Simulation summary

| Crystal | Symmetry | Functional | HSE06 fully quasi-harmonic mean linear CTE at 300 K [10⁻⁶/K] | expt. |
|---|---|---|---|---|
| rhombohedral Zn₆BiIO₁₂ | R-3 | fully quasi-harmonic phonons in HSE06 (with r2SCAN's k-mesh correction) | 7.9 | - |
| chalcopyrite LiGaTe2 | I-42d | fully quasi-harmonic phonons in HSE06 (with r2SCAN's k-mesh correction) | 12.9 | linear thermal expansion coefficient = 9.8 10⁻⁶/K (chalcopyrite, 303 to 563 K, variable-temperature powder XRD) |